Calculated properties

## Zn2SSe [P3m1], +3% biaxial strain in the (0001) plane, other dimensions held
DFT-HSE06 results
calculated electronic band gap: 2.3 eV

## Nb3V2N5 [R-3m]
PET-OMat-S (machine-learned potential) results
minimum optical phonon frequency ω_min at the Γ point (imaginary modes negative): 35.60 cm⁻¹

## AlGaIn2N4 [I-4], -1.5% biaxial strain in the (001) plane
SevenNet-0+D3(BJ) (machine-learned potential) results
E_strained − E_unstrained: 3.415 meV atom⁻¹
mean in-plane stress σ_∥ (positive = tensile): -2.832 GPa

## Al4YBN6 [P3m1]
DFT-PBE results
remark: doubtful
electron effective mass m*: 0.46 m_0

## ZnPtTi4 [C2/m]
DFT-PBEsol results
DOS within ~0.2 eV of E_F: 0.870 states/eV per atom

## Hf2ZrC3 [P-3m1], on the lattice of ZrTa2C3
DFT-PBEsol results
out-of-plane (c-axis) ρλ product: 28.40 10⁻¹⁶ Ω m²

## Al2B2N3P [Pmm2]
rev-vdW-DF2 results
volume: 13 Å^3/atom

## NbPtTe4 [P2/m]
PBE+D3(BJ) results
DOS within ~0.2 eV of E_F: 0.645 states/eV per atom

## PbSi2 [C2/m]
DFT-PBE results
DOS within ~0.2 eV of E_F: 0.095 states/eV per atom

## TiWSe2Te2 [P3m1]
PET-MAD-S 1.6 (machine-learned potential) results
remark: doubtful: it includes the strain energy of another functional's geometry
formation energy from the elements: -0.6 eV atom⁻¹

## WSnO5 [Pm], +1.5% biaxial strain in the (001) plane
DFT-PBEsol results
remark: doubtful: the gap is so narrow that the bands may be inverted
hole eff. mass (directional harmonic avg.): 2.132 m_0

## tungsten mononitride [P-6m2], on the lattice of TaN
DFT-PBE results
bulk elastic modulus: 292 GPa
observed: unstrained WN (P-6m2): bulk modulus 383 GPa